Computed values

r²SCAN predicts that Cu₂O₃Sn (#44) has a volume of 13.0 Å³ per atom. HSEsol predicts that Ru₃SiZn₂ (#10) has a volume of 12.7 Å³ per atom. GGA-PBEsol gives GeSiSn (#164) (+1.5% isotropic strain within the (0001) plane) a volume of 26.0 Å³ per atom. GGA-PBEsol gives A15 AuNb₃ (-1.5% isotropic strain within the (111) plane) a volume of 17.1 Å³ per atom. In experiments on unstrained AuNb3 (Pm-3n), the volume is 17.73 Å³/atom (diffraction). LDA predicts that Al₃In₃P₅Sb (#156) has a volume of 23.6 Å³ per atom. HSE gives BaGeO₃ (#19) a volume of 17.2 Å³ per atom. GGA-PBEsol predicts that Au₄In₂La₅Y (#107) has a volume of 26.3 Å³ per atom. r²SCAN+D3(BJ) gives Br₂ClY (#12) a volume of 33.8 Å³ per atom. BEEF-vdW gives In₂IrRh (#225) a volume of 17.4 Å³ per atom. MACE-MPA-0 (machine-learned potential) gives AgCCsSi (#40) a volume of 35.8 Å³ per atom. r²SCAN gives Co₃NiSnY (#10) a volume of 15.6 Å³ per atom. LDA predicts that Al₂InN₅Sc₂ (#12) has a volume of 10.1 Å³ per atom. HISS predicts that Cd₈S₂Se₃Te₃ (#1) has a volume of 29.8 Å³ per atom. r²SCAN+D4 predicts that Ba₂H₂Se (#164) (8 GPa) has a volume of 22.8 Å³ per atom. GGA-PBEsol gives CdLi₄N₂ (#166) a volume of 10.9 Å³ per atom. rev-vdW-DF2 predicts that AgCuGa₄ (#123) has a volume of 18.4 Å³ per atom.